Simulation summary

[DFT (r2SCAN)] lanthanum nickel carbide (space group Amm2): calculated band gap = 0.00 eV [measured: band gap 0 eV (a metal, no gap)]
[VASP (HSE06, coarse mesh)] GaIn3As3Sb at −1% strain: log10 of the direct electron Auger coefficient Cn = -26.27 cm⁶/s, log10 of the direct hole Auger coefficient Cp = -26.23 cm⁶/s, height of the lowest X or L valley = 0.519 eV